Simulation summary

Formula, Symmetry, Case, measured, Functional, Remark, Volume [Å³ per atom]
NiCuIn4, "P4/mmm, #123", -, -, PBEsol, -, 19.7
CdHgSeS, "Cc, #9", -, -, MACE-MPA-0+D3(BJ) (machine-learned potential), -, 27.4
Fe2Si, "P-3m1, #164", -, -, CHGNet 0.3.0 (machine-learned potential), -, 10.8
gamma-H4NBr, P4/nmm, -, volume 11.70 Å³/atom (diffraction), rVV10, -, 11.1
V4NbGe4, "I4/m, #87", -, -, r2SCAN, -, 15.3
CaSr4Se3S2, "Cm, #8", -, -, PBEsol, -, 27.6
MoSe2, "P42/mnm, #136", -, -, TM, -, 21.1
Zn4Br7Cl, "Fmm2, #42", -, -, HSE06+D3(BJ), -, 27.4
WGeSi, "I4mm, #107", -, -, PBEsol, -, 14.1
Ba2LaFeO6, Fm-3m, -, -, SevenNet-0 (machine-learned potential), not the ground state, 15.4
BaScLiSSe2, "Cmcm, #63", +1% biaxial strain in the (100) plane, -, r2SCAN, -, 23.9
GeSi7, R3, -, -, PBEsol, -, 18.3
A15 Nb3Sn, Pm-3n, -0.8% uniaxial strain along [001], unstrained Nb3Sn (Pm-3n): volume 18.33 Å³/atom (diffraction), PBEsol, -, 18.2
Nb2TiC3, "Immm, #71", -, -, HSE06, -, 10.7
Na2SnZrSe4, "P2/m, #10", -, -, HSE06, -, 25.0
Cd4SSeTe2, Pmm2, -, -, r²SCAN+rVV10, doubtful: two programs disagree under rVV10, 25.5
Cu2In2Sn, P-3m1, -, -, r2SCAN, -, 20.1
Pb4CGe3, P-4m2, -3% biaxial strain in the (001) plane, -, PBEsol, -, 27.3
TiAgF6, P-1, -, volume 14.10 Å³/atom (diffraction), vdW-DF, -, 14.6
FrCs3I4, Cmmm, -, -, PET-MAD-S 1.6 (machine-learned potential), -, 60.5
I8BrCl3, "P1, #1", -, -, HSE06+D3(BJ), -, 36.9
Y2Ga, "I4/mmm, #139", -, -, MACE-MPA-0 (machine-learned potential), -, 26.7
HfTiCN, "P2/m, #10", -, -, HSE06, -, 10.8
Mg8Cu2AlZn, "P422, #89", -, -, r2SCAN, -, 18.9
HgZn2TeSe2, Imm2, -, -, PBEsol, -, 26.1
Sc2AlTl, "Fm-3m, #225", -, -, MS0, -, 21.4
Ru2CoAl3, "P4/mmm, #123", -, -, AM05, -, 12.6
CrN, "P-62m, #189", -, CrN (Fm-3m): volume 8.92 Å³/atom (diffraction), optB88-vdW, -, 9.0
CsRbAu2H6, "I-4m2, #119", -, -, optPBE-vdW, -, 18.1
V2AgPd5, "I4/mmm, #139", -, -, PBEsol, not the ground state, 14.4
SrMg2P2, "P-3m1, #164", -, -, N12-SX, -, 22.7
Nb5VMo2, "C2, #5", -, -, r2SCAN, -, 16.8